How well do first-principles methods describe gittinsite (CaZrSi2O7)?

Density
- expt.: 3.62 g/cm³ (gittinsite, calculated from X-ray cell)
- expt.: 3.63 g/cm³ (gittinsite)
- expt.: 3.624 g/cm³ (gittinsite, calculated from cell, X-ray)
- calculated, HSEsol: 3.71 g/cm³
- calculated, r2SCAN+rVV10: 3.67 g/cm³
- calculated, DFT (r2SCAN): 3.64 g/cm³
- calculated, DFT-PBEsol: 3.65 g/cm³
- calculated, DFT-PBE: 3.55 g/cm³
- calculated, hybrid DFT (HSE06): 3.632 g/cm³

Volume
- expt.: 12.38 Å³/atom (diffraction)
- calculated, HSEsol: 12.18 Å³/atom
- calculated, r2SCAN+D3(BJ): 12.32 Å³/atom
- calculated, MACE-MPA-0 (machine-learned potential): 12.88 Å³/atom
- calculated, DFT (LDA): 12.01 Å³/atom
- calculated, rigid-ion Morse (force field): 12.6 Å³/atom
- calculated, DFT-PBE: 12.74 Å³/atom
- calculated, r2SCAN+rVV10: 12.33 Å³/atom
- calculated, SevenNet-0+D3(BJ) (machine-learned potential): 12.61 Å³/atom
- calculated, DFT (r2SCAN): 12.42 Å³/atom
- calculated, DFT-PBEsol: 12.38 Å³/atom
- calculated, hybrid DFT (HSE06): 12.42 Å³/atom